Task: estimate the HSE06 result for the Ca2Ni2GaC(1 0 0) surface (space group Immm) (slab thickness = 4.0 Å).
Answer: electronic DOS in a window of about ±0.2 eV centered on the Fermi energy 1.042 states/eV per atom

Task: estimate the HSE06 result for a neutral Cr vacancy defect (Vac(Cr)) (8-fold site) in Cr8Rh (space group I4/mmm) (in the rhodium-rich limit, using a cell of 27 atoms) (remark: doubtful: it includes the strain energy of another functional's geometry).
Answer: energy of formation 2.53 eV

Q: What does HSE12s+SOC give for Cl substituting for S (site 2 of 7) in Ta3WS7Se (space group Cm) (1 in 21)?
A: The electronic DOS in a window of about ±0.4 eV centered on the Fermi energy is 0.392 states/eV per atom.

Task: estimate the r²SCAN result for ZrFe12 (space group Immm).
Answer: a 4.757 Å, lattice parameter b 8.358 Å and unit-cell edge length c 8.358 Å

Task: estimate the PBEsol result for a neutral Mo-on-W antisite in WMo3C4 (space group Pmn21) (32-atom cell).
Answer: electronic DOS in a window of about ±0.4 eV centered on the Fermi energy 0.214 states/eV per atom

Q: What does PBEsol give for Mg3ZnPt6Si2 (space group R3m)?
A: The computed Eg is 0.00 eV.

Q: What does HSE06 give for N incorporated on the C sublattice (N(C)) (next to 3 Mo and 3 Ti) in Ti2MoC2Si (space group P-6m2) (1 of 16 replaced)?
A: The electronic DOS in a window of about ±0.4 eV centered on the Fermi energy is 0.317 states/eV per atom.

Q: What does HISS give for the (110) surface of In3Se4 (space group C2/m) (11.4 Å film)?
A: The computed Eg is 0.00 eV.
When In3Se4 (phase not stated) is measured, the optical gap is 0.55 eV (approximate, self-doped n-type).

Q: What does PBE0 give for SbAsSSe2 (space group Cm) (remark: doubtful: it includes the strain energy of another functional's geometry)?
A: The mixing energy relative to Sb2SSe2 and As2SSe2 in the R-3m structure is -14.98 meV/atom.

Q: What does r²SCAN give for the CoCu6Al(11-20) surface (space group R-3m) (slab thickness = 8.0 Å)?
A: The surface energy is 1.65 J m-2.

Q: What does HSE06 give for a (101) film of ZrCo2Ni4 (about 11 Å thick (on the ordered crystal's own axes))?
A: The computed Eg is 0.00 eV.

Task: estimate the r²SCAN result for In substituting for Ga in Ag2Ga2SSe3 (space group C2) (1 in 8).
Answer: substitution energy 0.13 eV

Task: estimate the MACE-MPA-0 (machine-learned potential) result for a neutral Pt vacancy defect (Vac(Pt)) (next to 2 Au and 10 Pt) in Pt8Au (space group I4/mmm) (in the platinum-rich limit, using a cell of 27 atoms).
Answer: energy of formation 0.76 eV

Task: estimate the MN15 result for Ag2ZnZrSe4 (space group Fmm2).
Answer: median of the energy distribution of optical transitions 6.649 eV

Q: What does LDA give for a neutral Se-on-Mo antisite defect (Se(Mo)) (site 3 of 4) in a sheet of TiMo4S8Se2 (cell size N_atoms = 30)?
A: The computed widest gap in the density of states around EF is 0.544 eV and the computed energy gap between occupied and unoccupied states is 0.043 eV.

Task: estimate the r²SCAN result for Sn incorporated on the Sb sublattice (Sn(Sb)) in Sc2SbSe (space group P-6m2) (1 of 12 replaced).
Answer: substitution energy 1.03 eV

Q: What does HISS give for TiPt8 (space group I4/mmm)?
A: The electronic DOS in a window of about ±0.4 eV centered on the Fermi energy is 0.644 states/eV per atom.

Q: What does PBEsol+DMFT give for VIn2AlO6 (space group R3)?
A: The largest local d moment surviving at long times in the paramagnet is 1.959 μ_B and the max. d-shell μ_inst is 2.142 μ_B.

Task: estimate the rVV10 result for a neutral Li interstitial in HfNbPtS6 (space group P3m1) (36-atom cell, from the pure elements).
Answer: energy of formation -1.88 eV

Q: What does HSE06 give for the HgSnSe(11-20) surface (space group P3m1) (slab thickness = 6.2 Å)?
A: The electron affinity χ is 3.30 eV.

Task: estimate the PBEsol result for Sb incorporated on the Hg sublattice (Sb(Hg)) (site 3 of 3) in MgCd4Hg3S8 (space group P3m1) (1 of 9 replaced) (remark: doubtful: the moment doesn't fit the electron count, so bands are partly filled on this k-mesh).
Answer: net spin magnetization integrated over the cell 0.556 μ_B and largest on-site spin moment 0.139 μ_B

Task: estimate the PET-OMAD-S (machine-learned potential) result for the (100) surface of HgS (space group P42/mnm) (14.3 Å film).
Answer: surface energy 0.13 J m-2

Q: What does HISS give for PdNiAgIn2 (space group P3m1)?
A: The electronic DOS in a window of about ±0.4 eV centered on the Fermi energy is 0.360 states/eV per atom.

Q: What does r²SCAN give for a neutral Se vacancy defect (Vac(Se)) (next to 2 Al, 1 Cu and 1 Sn) in CuAlSnSe4 (space group Imma) (28 atoms per supercell, pure elements as reference)?
A: The energy of formation is 2.16 eV.

Q: What does HSE06 give for Ti on a lattice site (Ti(Si)) in hexagonal diamond silicon (1 of 36 replaced)?
A: The computed widest gap in the density of states around EF is 1.119 eV and the computed energy gap between occupied and unoccupied states is 1.119 eV.
As measured, undoped Si (4-layer polytype, P63/mmc) has a band gap of 1.2 eV (optical transmission).

Q: What does rSCAN give for O incorporated on the N sublattice (O(N)) (site 1 of 4) in GaAl4BN6 (space group P3) (1 of 18 replaced) (remark: doubtful: it includes the strain energy of another functional's geometry)?
A: The substitution energy is -0.28 eV.

Task: estimate the PBEsol result for Mn substituting for Co in CoAgAl2 (space group I-4m2) (1 in 9).
Answer: substitution energy 0.54 eV

Q: What does SevenNet-l3i5 (machine-learned potential) give for Ta4RuRh3Ga2Al2 (space group Imm2)?
A: The E_f is -0.49 eV/atom.

Task: estimate the PBEsol result for Rb2AsOF5 (space group I4mm).
Answer: electron effective mass 0.83 mₑ

Task: estimate the HSE06+D3(BJ) result for a sheet of Ga6Se5S (space group Cm) (1 layer) (remark: doubtful).
Answer: electron effective mass 0.21 mₑ

Q: What does r²SCAN give for BaCd (space group Pmma)?
A: The bulk modulus B is 22 GPa.

Q: What does PBEsol give for Pb incorporated on the Sn sublattice (Pb(Sn)) in Mg4Au2Sn (space group R-3m) (1 of 4 replaced)?
A: The substitution energy is 0.27 eV.